Measurements on Y2O3 (Ia-3) find a formation enthalpy of -1906.7 kJ/mol. With HSE06 hybrid DFT, we obtain for cubic yttrium(III) oxide (remark: doubtful: it includes the strain energy of another functional's geometry) a heat of formation of -3.74 eV atom⁻¹.
Calculations on the (101) surface of FeBi2 [I4/mcm] (4.4 Å film) with DFT (PBEsol) (remark: doubtful: the result may have an error that comes from the set-up or the analysis) yield a maximum site-projected spin moment of 2.493 μB.
Calculations on Ba2SrAu3Zn6Ga3 [Fmm2] with DFT (PBEsol) yield a heat of formation of -0.42 eV atom⁻¹.
With vdW-DF2, we obtain for a (001) surface slab of MoIr$_{2}$ (~11 Å thick ({0001} of the parent hexagonal lattice), outermost Ir replaced by Ni) a density of states within about 0.2 eV of the Fermi energy of 0.951 states/eV per atom.
Calculations on RbZnI$_{3}$ [C2/m] with HSEsol yield an electron effective mass m* of 0.34 m₀.
Calculations on an arsenic-for-tin substitution in kesterite-type copper zinc tin selenide (sublattice concentration 1/5) with r2SCAN meta-GGA yield a unit-cell parameter a of 5.692 Å, a lattice constant c of 11.36 Å, an average of the 4 shortest interatomic distances from the doping site of 2.544 Å and a volume change per atom of -0.432 %.
With DFT (PBEsol), we obtain for Fe3Al2Ge [P63/mmc] a magnetization M of 0.72 μB/atom.
Calculations on a zirconium-for-hafnium substitution (14-fold site) in Hf$_{4}$NiGe$_{4}$ [C2/m] (sublattice concentration 1/12) with DFT (PBEsol) yield a density of states within about 0.4 eV of the Fermi energy of 0.447 states/eV per atom.
Calculations on a neutral manganese-on-vanadium antisite (14-fold site) in V$_{3}$WMn$_{4}$ [Pmmm] (32-atom host supercell) with r2SCAN meta-GGA (remark: doubtful) yield an average nearest-neighbor outward relaxation at the defect site of 0.011 Å and a largest atomic shift in the host crystal of 0.058 Å.
Calculations on a neutral molybdenum vacancy (5-fold site) in Ta$_{3}$WMo$_{2}$N$_{4}$ [P4mm] (40-atom host supercell) with DFT (PBEsol) yield a density of states within about 0.4 eV of the Fermi energy of 0.385 states/eV per atom.
With r2SCAN+SOC, we obtain for the (001) YPdGa surface [Pnma] (3.8 Å thin film) (remark: doubtful: it includes the strain energy of another functional's geometry) a γ$_{surf}$ of 1.36 J/m^2.
With DFT (PBEsol), we obtain for La3Cu2Sn2 [Immm] a longitudinal sound velocity v$_{l}$ (polycrystalline) of 3.600 km s⁻¹, an isotropic aggregate V$_{S}$ of 1.790 km s⁻¹ and a Debye temperature from elastic constants of 200.8 K.
With mBEEF, we obtain for a neutral Mg interstitial in Mg2YSnN [P4/mmm] (30-atom cell) a density of states within about 0.4 eV of the Fermi energy of 0.220 states/eV per atom.
Calculations on the (100) Cd$_{2}$HgS$_{3}$ surface [Cmc2$_{1}$] (6.2 Å thin film) with N12 yield an electron affinity χ of 3.95 eV.
Calculations on a phosphorus-for-tellurium substitution (site 1 of 2) in ordered HfS$_{0.4}$Se$_{1.2}$Te$_{0.4}$ [P3m1] (sublattice concentration 1/6) with r2SCAN meta-GGA (remark: doubtful: it includes the strain energy of another functional's geometry) yield a substitution energy E$_{sub}$ of 1.03 eV.
With HSE06 hybrid DFT, we obtain for Sn substituting for Al (site 1 of 2) in In2AlAs3 [Pm] (1 in 4) a calculated largest eigenvalue gap in the neighborhood of the Fermi level of 0.510 eV and a calculated ε(lowest unoccupied) − ε(highest occupied) of 0.000 eV.
When MgO2 (Pa-3) is measured, the optical gap is 4.41 eV (nanostructure, UV-Vis absorption). Calculations on a platinum-for-magnesium substitution in magnesium dioxide (MgO$_{2}$) [Pa-3] (x_Pt = 12.5%) with HSE06 hybrid DFT (remark: doubtful: the cells may differ in a second way, such as a distortion that only some of them made, so their differences needn't come from the stated change) yield a calculated largest eigenvalue gap in the neighborhood of the Fermi level of 2.245 eV and a calculated ε(lowest unoccupied) − ε(highest occupied) of 2.245 eV.
Calculations on a neutral ruthenium-on-hafnium antisite (13-fold site) in Hf$_{6}$RuIn$_{2}$ [P-62m] (27-atom cell, μ$_{i}$ = μ$_{i}$(pure element)) with DFT (PBEsol) yield an E$_{f}$ of 0.57 eV.
Calculations on the (100) Sr$_{2}$MnTeO$_{6}$ surface [I4/m] (5.6 Å thin film) with r2SCAN+rVV10 (remark: not the ground state) yield a γ$_{surf}$ of 0.94 J/m^2.
With HSE06 hybrid DFT, we obtain for the (11-20) KScO$_{2}$ surface [P6$_{3}$/mmc] (8.0 Å thin film) an electron affinity χ of 0.73 eV.
With DFT (PBEsol), we obtain for TiWO$_{5}$ [Cm] a lowest optical phonon frequency at Γ (imaginary shown as negative) of 82.12 cm⁻¹.
With r2SCAN+D3(BJ), we obtain for Ga$_{2}$S$_{2}$Se [I4$_{1}$md] (remark: doubtful: it includes the strain energy of another functional's geometry) a heat of formation of -0.82 eV atom⁻¹.
Calculations on a (010) surface slab of VNi$_{2}$Ge (with a thickness of about 8 Å, orientation given in the ordered crystal's own axes) with HSE06 hybrid DFT yield a density of states within about 0.2 eV of the Fermi energy of 0.387 states/eV per atom.
Calculations on a neutral sodium vacancy (4-fold site) in Na$_{2}$MgAlF$_{7}$ weberite (44-atom host supercell) with r2SCAN+D4 yield a net spin magnetization integrated over the cell of 1 μB and a maximum site-projected spin moment of 0.099 μB.
Calculations on Sr$_{2}$CaAl$_{9}$ [R-3m] with rev-vdW-DF2 yield a density of states within about 0.4 eV of the Fermi energy of 0.400 states/eV per atom.
Calculations on a neutral gallium self-interstitial in ordered Ga$_{0.75}$Al$_{0.25}$P$_{0.25}$As$_{0.75}$ [Pc] (32-atom cell, μ$_{i}$ = μ$_{i}$(pure element)) with r2SCAN meta-GGA yield an E$_{f}$ of 2.74 eV.
Calculations on an oxygen-for-fluorine substitution in Rb$_{2}$PbZnF$_{6}$ [Fm-3m] (sublattice concentration 1/24) with DFT (PBEsol) (remark: doubtful: the cell isn't fully relaxed) yield a net spin magnetization integrated over the cell of 0.891 μB and a maximum site-projected spin moment of 0.234 μB.
With DFT (PBEsol), we obtain for Pb$_{6}$S$_{2}$TeSe$_{3}$ [Cm] (remark: doubtful: the gap is so narrow that the bands may be inverted) an electron effective mass m* of 0.10 m₀.
With HSE12, we obtain for the (100) NaO$_{2}$Cl surface [C2/c] (11.6 Å thin film) an E$_{vac}$ − E$_{VBM}$ of 6.55 eV.
With r2SCAN meta-GGA, we obtain for the (001) Ni$_{4}$S surface [P-42$_{1}$c] (5.0 Å thin film) a calculated VBM–CBM gap of 0.00 eV.
Calculations on the (110) Mg$_{3}$Y$_{4}$Ru$_{2}$ surface [P2/m] (13.6 Å thin film) with SG4 (remark: doubtful: it includes the strain energy of another functional's geometry) yield a γ$_{surf}$ of 1.30 J/m^2.
Calculations on an antimony-for-tin substitution in cubic niobium stannide (sublattice concentration 1/8) with HISS yield a density of states within about 0.4 eV of the Fermi energy of 0.883 states/eV per atom.